Ta9SnPb2 (C2/m, no. 12) by PBEsol → volume 18.5 Å3/atom
rhombohedral aluminium carbide, (10-10) in-plane biaxial strain of +2% by r2SCAN → volume 11.8 Å3/atom; vs measured: unstrained Al4C3 (R-3m): volume 11.42 Å³/atom (diffraction)
ordered In0.75Ga0.25Sb0.25As0.75 (R3m, no. 160) by PET-OMat-S (machine-learned potential) → volume 29.7 Å3/atom
NiGaAl (F-43m, no. 216) by HSE06 → volume 14.9 Å3/atom
BaAlGaO4 (P1, no. 1) by SevenNet-0 (machine-learned potential) → volume 16.0 Å3/atom
ordered PbS0.25Se0.5Te0.25 (R3m, no. 160) by r2SCAN → volume 30.0 Å3/atom
TeO3 (R-3c), -2% biaxial strain in the (0001) plane by LDA → volume 10.8 Å3/atom; vs measured: unstrained TeO3 (R-3c): volume 11.27 Å³/atom (diffraction)
AgInC4N4 (P-43m, no. 215), external pressure of 6 GPa by r2SCAN → volume 22.9 Å3/atom
SnPb3Se3Te (R3m, no. 160) by LDA → volume 30.2 Å3/atom
La2YCl3 (C2/m, no. 12) by r2SCAN+D3(BJ) → volume 30.1 Å3/atom
NaRbK2OI2 (I4mm) by r2SCAN → volume 34.3 Å3/atom
CuZn2Al6 (P-62m, no. 189) by r2SCAN+rVV10 → volume 15.0 Å3/atom
lithium hydride (R3m, no. 160) by BLYP → volume 8.4 Å3/atom; vs measured: LiH (Fm-3m): volume 8.45 Å³/atom (diffraction)
CdHgZnTe3 (Cm, no. 8) by Stillinger-Weber (force field) → volume 31.9 Å3/atom
IrPtGe (F-43m, no. 216) by SCAN → volume 15.5 Å3/atom
Ba4SbTe2Cl (I4/mmm, no. 139) by r2SCAN+D4 → volume 42.1 Å3/atom
Hf2PdAl3 (R-3m, no. 166) by LDA → volume 16.3 Å3/atom
YNbN2 (P63/mmc, no. 194), (0001) in-plane biaxial strain of +4.5% by optB86b-vdW → volume 12.9 Å3/atom
SrRu2Ge2 (I4/mmm) by PBEsol → volume 18.7 Å3/atom
AgInSn2 (P4/mmm, no. 123) by LDA → volume 23.1 Å3/atom
nickel(II) telluride (R-3m, no. 166), +2% [1-100] uniaxial strain by rVV10 → volume 22.4 Å3/atom; vs measured: unstrained NiTe (P63/mmc): volume 18.45 Å³/atom (diffraction)
ordered Sc2Se0.5Te2.5 (R-3m, no. 166) by rVV10 → volume 29.3 Å3/atom
Y3InN (Pm-3m, no. 221) by AM05 → volume 21.8 Å3/atom
Ti2Ag (I4/mmm, no. 139), -1% [100] uniaxial strain by rSCAN → volume 17.0 Å3/atom
V3Al (P4/mmm, no. 123) by r2SCAN → volume 13.7 Å3/atom
gallium niobate (Pnc2, no. 30) by PBEsol → volume 10.6 Å3/atom; vs measured: GaNbO4 (C2): volume 12.59 Å³/atom (diffraction)
CdMg3Te4 (Pmm2) by HSE12 → volume 33.9 Å3/atom
MoPt (P4/nmm) by PBEsol → volume 15.1 Å3/atom
HfSc3Ir2 (Fmm2) by PBEsol → volume 19.5 Å3/atom
W3Rh (Immm, no. 71) by PET-OMat-S (machine-learned potential) → volume 15.8 Å3/atom
Ti5TaAl2C4 (P3m1, no. 156) by r2SCAN+SOC → volume 12.7 Å3/atom
LaLu3Co4Si4 (I4mm) by PET-OMat-S (machine-learned potential) → volume 17.3 Å3/atom